Task: estimate the MACE-MPA-0 (machine-learned potential) result for orthorhombic Ti2PdPt (Pmm2).
Answer: G_Hill 39.84 GPa, polycrystalline Young's modulus (Hill) 110.7 GPa, Poisson's ratio (Voigt–Reuss–Hill average) 0.390, longitudinal wave speed cL in a polycrystal 4.568 km s⁻¹, speed of sound (shear waves, polycrystal) 1.941 km s⁻¹ and θD from elastic constants 261.4 K

Q: What does rVV10 give for γ-GeTe (Pnma)?
A: The G_Hill is 22.32 GPa, the polycrystalline Young's modulus (Hill) is 52.71 GPa and the Poisson's ratio (Voigt–Reuss–Hill average) is 0.181.
In experiments on GeTe (R3m), the shear modulus is 23.4 GPa (ultrasonic pulse-echo time of flight) and the Poisson's ratio is 0.27 (resonant ultrasound spectroscopy at room temperature). In experiments on GeTe (rhombohedral, R3m), the Young's modulus is 58.5 GPa (ceramic, 300 K, derived from ultrasonic sound velocities).

Q: What does PET-OMAD-S (machine-learned potential) give for hexagonal Re3As2S3 (P-62m)?
A: The G_Hill is 64.48 GPa, the polycrystalline Young's modulus (Hill) is 172.2 GPa, the elastic constant C11 is 326.6 GPa, the elastic constant C12 is 187.8 GPa, the elastic constant C13 is 96.24 GPa and the elastic constant C33 is 220.2 GPa.

Q: What does MACE-MPA-0+D3(BJ) (machine-learned potential) give for triclinic Na2BiSbO4 (P1)?
A: The G_Hill is 26.53 GPa, the polycrystalline Young's modulus (Hill) is 67.15 GPa, the ω_max(Γ) of the simulation cell is 601.7 cm⁻¹, the relative energy taking the C2 atomic ordering with 100% unlike-species pairs as zero is 7.228 meV atom⁻¹, the Poisson's ratio (Voigt–Reuss–Hill average) is 0.266 and the longitudinal wave speed cL in a polycrystal is 3.714 km s⁻¹.

Q: What does MACE-MPA-0 (machine-learned potential) give for tetragonal MnFePt (I4mm)?
A: The G_Hill is 70.43 GPa, the polycrystalline Young's modulus (Hill) is 178.0 GPa and the ω_max(Γ) of the simulation cell is 210.8 cm⁻¹.

Q: What does PET-OMat-S (machine-learned potential) give for NaCl-type TlBr?
A: The G_Hill is 6.34 GPa, the polycrystalline Young's modulus (Hill) is 16.75 GPa, the elastic constant C11 is 34.28 GPa, the elastic constant C12 is 6.29 GPa, the elastic constant C44 is 3.49 GPa and the Poisson's ratio (Voigt–Reuss–Hill average) is 0.321.
As measured, TlBr (Pm-3m) has a shear modulus of 8.9 GPa, a Young's modulus of 24 GPa and a Poisson's ratio of 0.33.

Task: estimate the PET-OMat-S (machine-learned potential) result for MgTaHg6 (P-6m2).
Answer: G_Hill 15.48 GPa, polycrystalline Young's modulus (Hill) 43.01 GPa, elastic constant C11 80.57 GPa, elastic constant C12 57.03 GPa, elastic constant C13 49.90 GPa and elastic constant C33 113.8 GPa

Q: What does PET-OMat-S (machine-learned potential) give for tetragonal GaAl2N3 (I-4m2)?
A: The G_Hill is 117.6 GPa, the polycrystalline Young's modulus (Hill) is 290.5 GPa, the elastic constant C11 is 372.0 GPa, the elastic constant C12 is 41.24 GPa, the elastic constant C13 is 136.3 GPa and the elastic constant C33 is 275.6 GPa.

Task: estimate the PET-MAD-S 1.6 (machine-learned potential) result for orthorhombic W2MoO9 (Cmmm).
Answer: G_Hill 111.0 GPa, polycrystalline Young's modulus (Hill) 272.6 GPa, Poisson's ratio (Voigt–Reuss–Hill average) 0.229, longitudinal wave speed cL in a polycrystal 7.474 km s⁻¹, speed of sound (shear waves, polycrystal) 4.434 km s⁻¹ and θD from elastic constants 594.1 K

Task: estimate the PET-OMAD-S (machine-learned potential) result for tetragonal Ba3In2O5Cl2 (I4/mmm).
Answer: G_Hill 31.74 GPa, polycrystalline Young's modulus (Hill) 82.80 GPa, elastic constant C11 130.4 GPa, elastic constant C12 81.88 GPa, elastic constant C13 38.80 GPa and elastic constant C33 86.92 GPa

Q: What does MACE-MPA-0 (machine-learned potential) give for trigonal Li2Ba2Mg2O5 (P-3m1)?
A: The G_Hill is 32.36 GPa, the polycrystalline Young's modulus (Hill) is 86.25 GPa, the elastic constant C11 is 109.3 GPa, the elastic constant C12 is 80.90 GPa, the elastic constant C13 is 55.21 GPa and the elastic constant C33 is 178.4 GPa.

Task: estimate the PBEsol result for Y3ScP4 (Pm-3m).
Answer: G_Hill 63.25 GPa, polycrystalline Young's modulus (Hill) 154.8 GPa, elastic constant C11 224.1 GPa, elastic constant C12 28.07 GPa, elastic constant C44 46.83 GPa and Poisson's ratio (Voigt–Reuss–Hill average) 0.224

Task: estimate the vdW-DF2 result for trigonal MgCdSe2 (P3m1) (lattice fixed to that of MgZnSe2).
Answer: G_Hill 12.30 GPa, polycrystalline Young's modulus (Hill) 34.58 GPa, elastic constant C11 79.40 GPa, elastic constant C12 55.99 GPa and elastic constant C13 47.23 GPa

Q: What does SevenNet-l3i5 (machine-learned potential) give for monoclinic LaTi2SbO6 (Cm)?
A: The G_Hill is 47.27 GPa, the polycrystalline Young's modulus (Hill) is 118.8 GPa, the Poisson's ratio (Voigt–Reuss–Hill average) is 0.256, the longitudinal wave speed cL in a polycrystal is 4.989 km s⁻¹, the speed of sound (shear waves, polycrystal) is 2.857 km s⁻¹ and the θD from elastic constants is 402.2 K.

Task: estimate the PET-MAD-S 1.6 (machine-learned potential) result for monoclinic TiNbN2 (C2/m).
Answer: G_Hill 135.9 GPa, polycrystalline Young's modulus (Hill) 348.9 GPa, Poisson's ratio (Voigt–Reuss–Hill average) 0.283, longitudinal wave speed cL in a polycrystal 8.071 km s⁻¹, speed of sound (shear waves, polycrystal) 4.437 km s⁻¹ and θD from elastic constants 680.1 K

Q: What does PET-MAD-S 1.6 (machine-learned potential) give for Ga2AlAs2Sb (I-4m2)?
A: The G_Hill is 37.60 GPa, the polycrystalline Young's modulus (Hill) is 93.81 GPa, the elastic constant C11 is 118.5 GPa, the elastic constant C12 is 23.27 GPa, the elastic constant C13 is 44.72 GPa and the elastic constant C33 is 94.88 GPa.

Task: estimate the PET-OMat-S (machine-learned potential) result for trigonal TaZr2C2Si (P3m1).
Answer: G_Hill 112.5 GPa, polycrystalline Young's modulus (Hill) 280.5 GPa, elastic constant C11 321.2 GPa, elastic constant C12 104.7 GPa, elastic constant C13 127.1 GPa and elastic constant C33 305.1 GPa

Q: What does PET-OMat-S (machine-learned potential) give for trigonal Ga5InAs6 (P3m1)?
A: The G_Hill is 34.00 GPa, the polycrystalline Young's modulus (Hill) is 84.88 GPa, the elastic constant C11 is 105.6 GPa, the elastic constant C12 is 33.32 GPa, the elastic constant C13 is 27.51 GPa and the elastic constant C33 is 117.8 GPa.

Q: What does MACE-MPA-0 (machine-learned potential) give for orthorhombic InGaPSb (Pmm2)?
A: The G_Hill is 23.80 GPa, the polycrystalline Young's modulus (Hill) is 62.07 GPa, the Poisson's ratio (Voigt–Reuss–Hill average) is 0.304, the empirically estimated Vickers hardness is 3.594 GPa, the longitudinal wave speed cL in a polycrystal is 4.111 km s⁻¹ and the speed of sound (shear waves, polycrystal) is 2.182 km s⁻¹.

Task: estimate the LDA result for monoclinic GeSn3 (P2/m).
Answer: G_Hill 25.12 GPa, polycrystalline Young's modulus (Hill) 64.38 GPa, Poisson's ratio (Voigt–Reuss–Hill average) 0.281, empirically estimated Vickers hardness 3.793 GPa, longitudinal wave speed cL in a polycrystal 3.784 km s⁻¹ and speed of sound (shear waves, polycrystal) 2.087 km s⁻¹

Task: estimate the MACE-MPA-0 (machine-learned potential) result for Ti3Ir3GeSi2 (P-62m).
Answer: G_Hill 74.17 GPa, polycrystalline Young's modulus (Hill) 197.2 GPa, elastic constant C11 276.3 GPa, elastic constant C12 131.6 GPa, elastic constant C13 164.4 GPa and elastic constant C33 264.4 GPa

Task: estimate the MACE-MPA-0 (machine-learned potential) result for rhombohedral Li2BiNbO6 (R3).
Answer: G_Hill 62.84 GPa, polycrystalline Young's modulus (Hill) 156.0 GPa, elastic constant C11 175.8 GPa, elastic constant C12 53.72 GPa, elastic constant C13 63.72 GPa and elastic constant C33 191.4 GPa

Q: What does PBE+D3 give for wurtzite H4NF?
A: The G_Hill is 5.88 GPa, the polycrystalline Young's modulus (Hill) is 16.70 GPa, the elastic constant C11 is 42.74 GPa, the elastic constant C12 is 31.86 GPa and the elastic constant C13 is 28.38 GPa.

Q: What does r2SCAN give for rock-salt CdS (Fm-3m)?
A: The G_Hill is 38.54 GPa, the polycrystalline Young's modulus (Hill) is 100.1 GPa, the elastic constant C11 is 137.8 GPa, the elastic constant C12 is 55.54 GPa and the elastic constant C44 is 36.92 GPa.
Measurements on CdS (hexagonal, P63mc) find a shear modulus of 15 GPa (293 K, polycrystal average from single-crystal data) and a Young's modulus of 42 GPa (293 K, polycrystal average from single-crystal data).

Task: estimate the r2SCAN+rVV10 result for R8 Si (remark: doubtful).
Answer: G_Hill 69.56 GPa, polycrystalline Young's modulus (Hill) 165.5 GPa, Poisson's ratio (Voigt–Reuss–Hill average) 0.190, empirically estimated Vickers hardness 10.50 GPa, longitudinal wave speed cL in a polycrystal 8.387 km s⁻¹ and speed of sound (shear waves, polycrystal) 5.190 km s⁻¹
In the lab, Si (Fd-3m) shows a shear modulus of 66.2 GPa, a Young's modulus of 161 GPa (polycrystal), a longitudinal speed of sound of 9 km/s (293 K) and a transverse speed of sound of 5.35 km/s (298 K, isotropic average from elastic moduli). In the lab, Si (diamond cubic, Fd-3m) shows a Poisson's ratio of 0.28 (300 K, (100) orientation). In the lab, Si (diamond, Fd-3m) shows a Knoop hardness of 1150 kgf/mm² (300 K).

Q: What does PBEsol give for trigonal Mg3Zn2CdO6 (P31m)?
A: The G_Hill is 37.27 GPa, the polycrystalline Young's modulus (Hill) is 101.8 GPa, the elastic constant C11 is 180.6 GPa, the elastic constant C12 is 107.1 GPa and the elastic constant C13 is 98.25 GPa.

Task: estimate the MACE-MPA-0 (machine-learned potential) result for TiNb2N3 (P-3m1).
Answer: G_Hill 112.8 GPa, polycrystalline Young's modulus (Hill) 300.6 GPa, elastic constant C11 470.3 GPa, elastic constant C12 198.8 GPa, elastic constant C13 258.5 GPa and elastic constant C33 337.6 GPa

Q: What does SevenNet-0 (machine-learned potential) give for rhombohedral CuAlO2 (R3m)?
A: The G_Hill is 35.99 GPa, the polycrystalline Young's modulus (Hill) is 98.52 GPa, the elastic constant C11 is 191.0 GPa, the elastic constant C12 is 101.1 GPa, the elastic constant C13 is 91.07 GPa and the elastic constant C33 is 179.1 GPa.

Task: estimate the SevenNet-l3i5 (machine-learned potential) result for trigonal Sn3Pb3Si2 (P3m1).
Answer: G_Hill 8.78 GPa, polycrystalline Young's modulus (Hill) 24.55 GPa, elastic constant C11 50.56 GPa, elastic constant C12 33.34 GPa, elastic constant C13 33.35 GPa and elastic constant C33 63.25 GPa

Task: estimate the PET-OMAD-S+D3(BJ) (machine-learned potential) result for rhombohedral InGa3AlSb5 (R3m).
Answer: G_Hill 24.34 GPa, polycrystalline Young's modulus (Hill) 63.08 GPa, Poisson's ratio (Voigt–Reuss–Hill average) 0.296, empirically estimated Vickers hardness 3.675 GPa, longitudinal wave speed cL in a polycrystal 3.894 km s⁻¹ and speed of sound (shear waves, polycrystal) 2.096 km s⁻¹

Q: What does PET-MAD-S 1.6 (machine-learned potential) give for monoclinic In2GaAlSb4 (Cm)?
A: The G_Hill is 23.49 GPa and the polycrystalline Young's modulus (Hill) is 60.02 GPa.

Task: estimate the PET-MAD-S 1.6 (machine-learned potential) result for trigonal LaScAlN3 (P3m1).
Answer: G_Hill 82.51 GPa, polycrystalline Young's modulus (Hill) 212.3 GPa, elastic constant C11 268.9 GPa, elastic constant C12 122.6 GPa, elastic constant C13 84.05 GPa and elastic constant C33 381.6 GPa